Mg3ZnO4 (Pm-3m) / DFT (PBEsol) / volume: 9.5 Å³/atom
HfO2 (Pca21), +2% biaxial strain in the (001) plane / DFT (PBE) / volume: 11.6 Å³/atom; vs measured: unstrained HfO2 (P21/c): volume 11.53 Å³/atom (diffraction)
BaPbTi$_2$O$_6$ (No. 38) / SevenNet-l3i5 (machine-learned potential) / volume: 13.3 Å³/atom
V$_2$RuFe (No. 123), under biaxial strain of -1.6% in the (100) plane / DFT (PBEsol) / volume: 12.2 Å³/atom